compound & symmetry & case & functional & remark & result & observed \\
\hline
PdSe2 & Pa-3 & at 4 GPa & AM05 & - & electronic DOS in a window of about ±0.4 eV centered on the Fermi energy 0.550 states/eV per atom & - \\
W2Se3I2Br2 & P1 & - & LDA & - & electronic DOS in a window of about ±0.4 eV centered on the Fermi energy 0.593 states/eV per atom & - \\
tetragonal AlGa$_{4}$Fe & #140 & - & WC & - & electronic DOS in a window of about ±0.4 eV centered on the Fermi energy 0.600 states/eV per atom; spin polarization near the Fermi level -14.97 %; max. atomic spin moment m$_{s}$ 0.457 μ_B & - \\
LiZrCoPb & P42/mmc & - & PBEsol & - & electronic DOS in a window of about ±0.4 eV centered on the Fermi energy 0.449 states/eV per atom; spin polarization near the Fermi level -25.88 %; max. atomic spin moment m$_{s}$ 0.635 μ_B; energy relative to the ordered F$\bar{4}$3m structure 187.2 meV per atom & - \\
tetragonal ordered In$_{0.5}$Ga$_{0.5}$Se & #123 & - & r2SCAN & - & electronic DOS in a window of about ±0.4 eV centered on the Fermi energy 0.359 states/eV per atom & - \\
tetragonal ordered Hf$_{0.5}$Zr$_{0.5}$Pt$_{6}$In & #139 & +4.5% isotropic strain within the (110) plane & HSE12s & - & electronic DOS in a window of about ±0.4 eV centered on the Fermi energy 0.330 states/eV per atom; energy difference ΔE with respect to the unstrained lattice 41.17 meV per atom; direction-averaged in-plane stress σ$_{ip}$ (positive for tension) 9.086 GPa & - \\
orthorhombic Mn$_{6}$V$_{5}$Si & #65 & - & r2SCAN & doubtful & electronic DOS in a window of about ±0.4 eV centered on the Fermi energy 0.430 states/eV per atom; spin polarization near the Fermi level 37.24 %; max. atomic spin moment m$_{s}$ 2.913 μ_B & - \\
rhombohedral Zn$_{2}$Sc$_{3}$Y$_{3}$N$_{2}$ & #166 & - & HSE06 & - & electronic DOS in a window of about ±0.4 eV centered on the Fermi energy 0.458 states/eV per atom & - \\
tetragonal InCoZrMg & #93 & - & r2SCAN & - & electronic DOS in a window of about ±0.4 eV centered on the Fermi energy 0.479 states/eV per atom & - \\
V4GaS8 & F-43m & +1.5% biaxial strain in the (001) plane & r2SCAN & - & electronic DOS in a window of about ±0.4 eV centered on the Fermi energy 0.663 states/eV per atom; energy difference ΔE with respect to the unstrained lattice 3.416 meV per atom; direction-averaged in-plane stress σ$_{ip}$ (positive for tension) 2.110 GPa & - \\
tetragonal MoNb$_{4}$Ge$_{3}$ & #140 & - & optPBE-vdW & - & electronic DOS in a window of about ±0.4 eV centered on the Fermi energy 0.611 states/eV per atom & - \\
tetragonal Pd$_{5}$Ni$_{7}$Ti$_{2}$Sc$_{2}$ & #121 & - & LDA & - & electronic DOS in a window of about ±0.4 eV centered on the Fermi energy 0.794 states/eV per atom & - \\
cubic In$_{4}$CdLi$_{3}$La$_{4}$Mg$_{4}$ & #215 & - & PBEsol & - & electronic DOS in a window of about ±0.4 eV centered on the Fermi energy 0.460 states/eV per atom; Voigt–Reuss–Hill shear modulus 24.70 GPa; Young's modulus (Voigt–Reuss–Hill average) 62.88 GPa; elastic modulus C$_{11}$ 70.34 GPa; elastic modulus C$_{12}$ 34.12 GPa; elastic modulus C$_{44}$ 30.40 GPa & - \\
trigonal GaZn$_{2}$Ca$_{3}$ & #164 & -0.5% isotropic strain within the (10$\bar{1}$0) plane & r2SCAN & - & electronic DOS in a window of about ±0.4 eV centered on the Fermi energy 0.532 states/eV per atom; energy difference ΔE with respect to the unstrained lattice 0.452 meV per atom; direction-averaged in-plane stress σ$_{ip}$ (positive for tension) -0.423 GPa & - \\
trigonal ordered PtS$_{0.2}$Se$_{0.8}$Te & #156 & +0.5% isotropic strain within the (0001) plane & rev-vdW-DF2 & - & electronic DOS in a window of about ±0.4 eV centered on the Fermi energy 0.382 states/eV per atom; energy difference ΔE with respect to the unstrained lattice 0.559 meV per atom; direction-averaged in-plane stress σ$_{ip}$ (positive for tension) 0.802 GPa & - \\
ferberite (WFeO$_{4}$) & - & +0.75% isotropic strain within the (001) plane & optB88-vdW & - & electronic DOS in a window of about ±0.4 eV centered on the Fermi energy 0.502 states/eV per atom; spin polarization near the Fermi level -99.76 %; max. atomic spin moment m$_{s}$ 3.566 μ_B; energy difference ΔE with respect to the unstrained lattice 0.944 meV per atom; direction-averaged in-plane stress σ$_{ip}$ (positive for tension) 2.061 GPa & WFeO4 (P2/c): ordered moment 4.75 μB (for Fe, at 30 K, by neutron diffraction, on a powder) \\
SrCaPdNiAs4 & P1 & +0.5% uniaxial strain along [100] & r2SCAN & - & electronic DOS in a window of about ±0.4 eV centered on the Fermi energy 0.367 states/eV per atom; energy difference ΔE with respect to the unstrained lattice 0.075 meV per atom; longitudinal stress in uniaxial tension (+) or compression (−) 0.276 GPa & - \\
orthorhombic TaSe$_{5}$ & #63 & +0.5% isotropic strain within the (100) plane & HSEsol & - & electronic DOS in a window of about ±0.4 eV centered on the Fermi energy 0.263 states/eV per atom & - \\
trigonal Mo$_{3}$ZrS$_{6}$Te$_{2}$ & #156 & - & LDA (VWN) & - & electronic DOS in a window of about ±0.4 eV centered on the Fermi energy 0.211 states/eV per atom & - \\
AgCu2GaS4 & Pmn21 & -3% uniaxial strain along [001], other dimensions held & TPSS & - & electronic DOS in a window of about ±0.4 eV centered on the Fermi energy 0.661 states/eV per atom & - \\
tetragonal PtCo$_{2}$W & #119 & ferromagnetic (001) sheets with alternating magnetization & PBEsol & - & electronic DOS in a window of about ±0.4 eV centered on the Fermi energy 0.988 states/eV per atom; spin polarization near the Fermi level -32.65 %; max. atomic spin moment m$_{s}$ 0.925 μ_B; E − E(FM start) 0.54 meV per Co atom & - \\
orthorhombic AlNi$_{6}$Fe$_{5}$ & #71 & - & TM & - & electronic DOS in a window of about ±0.4 eV centered on the Fermi energy 0.677 states/eV per atom; spin polarization near the Fermi level -37.25 %; max. atomic spin moment m$_{s}$ 2.695 μ_B & - \\
AgIn5 & I4/mcm & - & r²SCAN+D3(BJ) & doubtful & electronic DOS in a window of about ±0.4 eV centered on the Fermi energy 0.343 states/eV per atom & - \\
monoclinic ordered MgNi$_{5}$As$_{1.5}$P$_{0.5}$ & #5 & +3% biaxial strain parallel to (010), zero out-of-plane strain & HSE06 & - & electronic DOS in a window of about ±0.4 eV centered on the Fermi energy 0.407 states/eV per atom; energy difference ΔE with respect to the unstrained lattice 22.12 meV per atom; direction-averaged in-plane stress σ$_{ip}$ (positive for tension) 8.473 GPa & - \\